wurtz-stannite Ag2CdSiS4, shear strain of +1.2% between the [010] and [100] directions
functional: HSE06
computed Eg^dir: 2.212 eV
strain energy: 0.163 meV/atom
shear component of the stress tensor: 0.191 GPa
lab value: unstrained Ag2CdSiS4 (Pmn21): band gap = 2.56 eV (powder, diffuse reflectance)

Re2MoS5Se (Cm)
functional: r2SCAN+D3(BJ)
computed Eg^dir: 0.627 eV

GaAl2As2Sb (Imm2), (010)-plane biaxial strain: +3.6%, cell clamped out of plane
functional: r2SCAN+D4
computed Eg^dir: 1.162 eV

ScZnAlO4 (R3m), -2.4% strain applied along the [0001] axis
functional: r2SCAN
computed Eg^dir: 3.925 eV

RbTaSI4 (C2), with the lattice vectors of RbTaSBr4
functional: rVV10
computed Eg^dir: 0.717 eV

Rb2SeBr4 (I4/mmm), -1% equibiaxial strain in (110)
functional: GW (G0W0 from PBE)
computed Eg^dir: 3.874 eV

zincblende Si0.5Ge0.5
functional: HLE17
computed Eg^dir: 1.599 eV

Pb5ZnSe6 (C2/m), with the lattice vectors of Pb5CdSe6
functional: HSE06
computed Eg^dir: 1.381 eV

MgBi4O8 (P-1), +1% equibiaxial strain in (001)
functional: GW (G0W0 from HSE06)
computed Eg^dir: 2.564 eV

Na2YBiTe4 (P2/m), +2% equibiaxial strain in (100)
functional: evGW@r2SCAN
computed Eg^dir: 2.324 eV

TiSiC2 (R3m), +1% biaxial strain in the (0001) plane
functional: HISS
computed Eg^dir: 2.301 eV
strain energy: 3.256 meV/atom
mean in-plane stress σ∥ (positive = tensile): 4.465 GPa

wurtzite BP (P63mc), -2% biaxial strain in the (0001) plane
functional: HSE06
computed Eg^dir: 3.737 eV
lab value: BP (F-43m): smallest direct gap = 4.25 eV (film, photo- and electroreflectance)

ScCd2BiO6 (R3)
functional: HSE06
computed Eg^dir: 2.632 eV

HgAlSBr (Cm), with the lattice vectors of HgAlSeBr
functional: PBEsol
computed Eg^dir: 2.047 eV

CsBrI2 (R-3m)
functional: HSE06
computed Eg^dir: 2.605 eV

ordered YIn0.5Al0.5N2 (P3m1)
functional: r2SCAN
computed Eg^dir: 1.487 eV

Rb2AuLiSe2 (C2/m)
functional: evGW0@r2SCAN
computed Eg^dir: 3.783 eV

Li5HF4 (R-3m), +1% equibiaxial strain in (0001)
functional: RS-DDH
computed Eg^dir: 9.292 eV

SnWMoS6 (Cm), +1% strain applied along the [010] axis
functional: DD-PBE0
computed Eg^dir: 0.792 eV

Rb2S (P42/mnm)
functional: OFR2
computed Eg^dir: 1.255 eV

InGaAlAs3 (P3m1), -3% strain applied along the [0001] axis
functional: HSE06
computed Eg^dir: 1.070 eV

LaHfTaO6 (P42nm)
functional: TM
computed Eg^dir: 3.411 eV

hexagonal CdSe, +2% equibiaxial strain in (10-10)
functional: HSE06
computed Eg^dir: 1.372 eV
strain energy: 5.181 meV/atom
mean in-plane stress σ∥ (positive = tensile): 1.429 GPa
lab value: unstrained CdSe (α, P63mc): band gap = 1.74 eV (298 K)

B3 BeTe
functional: DD-PBE0
computed Eg^dir: 4.444 eV
lab value: smallest direct gap = 4.1 eV (zinc blende, 300 K, optical reflection)